Simulation summary

Task: estimate the BEEF-vdW result for Sc3Hf3MnTeSe (space group P-6) (spins ferromagnetic).
Answer: net spin moment 0.1 μB per atom

Q: What does DFT (PBEsol) give for cubic perovskite strontium ferrate(IV)?
A: The net spin moment is 0.7 μB per atom.
In experiments on SrFeO3 (Pm-3m), the saturation moment per atom is 0.7 μB (in a saturating field, 4 K, pulsed-field magnetization along [111]).

Q: What does LAK give for Fe$_6$GaTl (space group P4/mmm, tetragonal)?
A: The net spin moment is 2.0 μB per atom.

Q: What does DFT-LDA give for Sr$_3$ZrFeRuO$_9$ (space group P3m1, trigonal)?
A: The net spin moment is 0.3 μB per atom.

Q: What does r2SCAN meta-GGA give for MnCu$_3$Fe$_6$Al$_6$ (space group C2, monoclinic) (remark: doubtful: the cells may be in different spin or electronic states, so their differences needn't come from the stated change)?
A: The net spin moment is 0.6 μB per atom.

Task: estimate the r2SCAN meta-GGA result for Ir3Co4Rh (space group P4mm).
Answer: net spin moment 1.1 μB per atom

Task: estimate the r²SCAN+rVV10 result for TaFeB (space group Cmcm, orthorhombic) (under 8 GPa pressure).
Answer: net spin moment 0.7 μB per atom

Q: What does r²SCAN+SOC give for TiCu3 (space group Pm-3m)?
A: The net spin moment is 0.4 μB per atom.

Q: What does rSCAN give for Mn4HgO5 (space group I4/m) (spins ferromagnetic)?
A: The net spin moment is 1.9 μB per atom.

Task: estimate the mTASK result for Nd$_2$InNO$_3$ (space group I4mm, tetragonal).
Answer: net spin moment 0.9 μB per atom

Q: What does HSE03 give for RuCo$_2$NiAl$_4$ (space group P4/mmm, tetragonal)?
A: The net spin moment is 0.2 μB per atom.

Q: What does DFT (PBEsol) give for Co$_3$Cu$_3$Al$_2$ (space group Amm2, orthorhombic) (remark: doubtful)?
A: The net spin moment is 0.3 μB per atom.

Q: What does optB88-vdW give for Pb$_2$VO$_4$ (space group I4/mmm, tetragonal)?
A: The net spin moment is 0.1 μB per atom.

Q: What does r2SCAN meta-GGA give for Cs$_2$NpBr$_6$ (space group Fm$\bar{3}$m, cubic) (remark: not the ground state)?
A: The net spin moment is 0.3 μB per atom.

Q: What does r2SCAN meta-GGA give for Fe$_2$PdPtTe$_8$ (space group C2/m, monoclinic)?
A: The net spin moment is 0.2 μB per atom.

Task: estimate the TASK result for MnTiF$_6$ (manganese hexafluorotitanate) (space group Fm$\bar{3}$m, cubic) ((111)-plane biaxial strain: -1.5%).
Answer: net spin moment 0.6 μB per atom

Q: What does optB88-vdW give for TaNbCo3Ni3 (space group Amm2)?
A: The net spin moment is 0.1 μB per atom.

Task: estimate the DFT (PBEsol) result for MnFe$_5$Tl$_4$ (space group P4/mmm, tetragonal).
Answer: net spin moment 1.3 μB per atom

Task: estimate the HSE06 hybrid DFT result for Hf6MnAsP (space group P-6) (spins ferromagnetic) (remark: doubtful).
Answer: net spin moment 0.3 μB per atom

Task: estimate the DFT-LDA result for CoNi$_2$Ga (space group P4/mmm, tetragonal).
Answer: net spin moment 0.4 μB per atom

Task: estimate the PBEsol+SOC result for MgMnSi (space group P4/nmm, tetragonal).
Answer: net spin moment 0.6 μB per atom

Q: What does mBEEF give for Ca$_3$NbFe$_2$S$_9$ (space group P$\bar{3}$m1, trigonal)?
A: The net spin moment is 0.6 μB per atom.

Task: estimate the HSE06 hybrid DFT result for CaCoNiGe$_2$ (space group I$\bar{4}$m2, tetragonal) ((001)-plane biaxial strain: -1%).
Answer: net spin moment 0.3 μB per atom

Task: estimate the GAM result for CoAg5Al (space group I4mm).
Answer: net spin moment 0.3 μB per atom

Task: estimate the DFT-LDA result for Ru$_2$CoNi$_2$Al$_3$ (space group R3m, rhombohedral) (+3% uniaxial deformation along [1$\bar{1}$00]).
Answer: net spin moment 0.3 μB per atom

Task: estimate the DFT (PBEsol) result for CoIn$_3$Sb$_3$ (space group Fmm2, orthorhombic).
Answer: net spin moment 0.1 μB per atom

Q: What does HLE17 give for BaFe$_2$As$_4$O$_{14}$ (space group C2/c, monoclinic) (remark: not the ground state)?
A: The net spin moment is 0.5 μB per atom.

Q: What does HSEsol give for FeNi$_5$ (space group P4/mmm, tetragonal)?
A: The net spin moment is 1.1 μB per atom.

Q: What does HSEsol give for Mn$_6$GaGe (space group P4/mmm, tetragonal)?
A: The net spin moment is 1.0 μB per atom.

Q: What does DFT (PBEsol) give for CdCrF$_6$ (space group R$\bar{3}$, rhombohedral)?
A: The net spin moment is 0.2 μB per atom.

Task: estimate the HSE06 hybrid DFT result for double perovskite La$_2$FeCoO$_6$ (space group R$\bar{3}$, rhombohedral) (-0.75% uniaxial deformation along [0001]).
Answer: net spin moment 0.5 μB per atom

Q: What does DFT (PBEsol) give for MnAl (space group P4/mmm) (-1.5% uniaxial strain along [001])?
A: The net spin moment is 1.1 μB per atom.